{"compound": "cadmium telluride", "system": "+2.4% (001) biaxial strain", "method": "WC", "elastic strain energy [meV atom⁻¹]": 4.663, "average in-plane stress (tensile positive) [GPa]": 0.914}
{"compound": "ordered Sn0.75Si0.25Se2", "space_group": "P-3m1", "system": "-1.5% (0001) biaxial strain", "method": "HSE06@PBE", "calculated E_g (direct) [eV]": 1.284}
{"compound": "ordered Mg0.5Zn0.5O", "space_group": "Cm", "system": "-3% equibiaxial strain in (001), other strain components zero", "method": "DFT-PBEsol", "elastic strain energy [meV atom⁻¹]": 22.59, "average in-plane stress (tensile positive) [GPa]": -10.45}
{"compound": "lanthanum yttrium oxide", "space_group": "R-3c", "system": "at 2 gigapascals", "method": "DFT-r2SCAN", "mean atomic volume [Å3/atom]": 15.2}
{"compound": "Ni2Au", "space_group": "I4/mmm", "system": "collinear AFM, moments changing sign from one (110) plane to the next", "method": "LAK", "calculated band gap [eV]": 0.00}
{"compound": "Cd3Mg2Se4Te", "space_group": "Cm", "method": "PET-OMat-S (machine-learned potential)", "lowest optical phonon frequency at Γ (imaginary shown as negative) [cm^-1]": 39.22}
{"compound": "cesium lead iodide dibromide", "space_group": "P4/mmm", "method": "DFT-r2SCAN", "mean atomic volume [Å3/atom]": 44.8}
{"compound": "MoW2TaSe8", "space_group": "Pmm2", "method": "r2SCAN+rVV10", "lattice constant a [Å]": 3.348, "unit-cell parameter b [Å]": 13.01, "lattice parameter c [Å]": 5.803, "density [g/cm3]": 8.386, "nearest-neighbor distance averaged over all atoms [Å]": 2.544}
{"compound": "ordered Ge0.5Si0.5O2", "space_group": "Cmmm", "system": "-2% (100) biaxial strain", "method": "GW (G0W0 from PBE)", "calculated band gap [eV]": 6.22}
{"compound": "CrVO4-type PVO4", "space_group": "Cmcm", "system": "spins ferromagnetic", "method": "DFT-PBE", "mean atomic volume [Å3/atom]": 11.1, "experiment": "PVO4 (Cmcm): volume = 10.65 Å³/atom (diffraction)"}
{"compound": "WTaS4", "space_group": "P2/m", "method": "DFT (LDA)", "calculated band gap [eV]": 0.00}
{"compound": "Al2PSb", "space_group": "R3m", "system": "at 8 GPa", "method": "PBE+D3(BJ)", "remark": "without LO-TO splitting", "ω_max(Γ) [cm^-1]": 472}
{"compound": "LiAlTaP3", "space_group": "Ama2", "system": "+4.5% shear strain between [001] and [010]", "method": "MACE-MPA-0 (machine-learned potential)", "elastic strain energy [meV atom⁻¹]": 1.630, "shear stress component [GPa]": 0.583}
{"compound": "MnInK2F6", "space_group": "Fm-3m", "method": "PBE+U", "largest atomic spin magnetic moment [μ_B]": 4.610}
{"compound": "thallium(I) chloride", "space_group": "F-43m", "method": "r2SCAN+SOC", "mean atomic volume [Å3/atom]": 44.9, "experiment": "TlCl (Pm-3m): volume = 29.68 Å³/atom (diffraction)"}
{"compound": "TiV3Co4Si4", "space_group": "Pm", "system": "+0.8% uniaxial strain along [100]", "method": "PET-OMat-S (machine-learned potential)", "mean atomic volume [Å3/atom]": 12.3}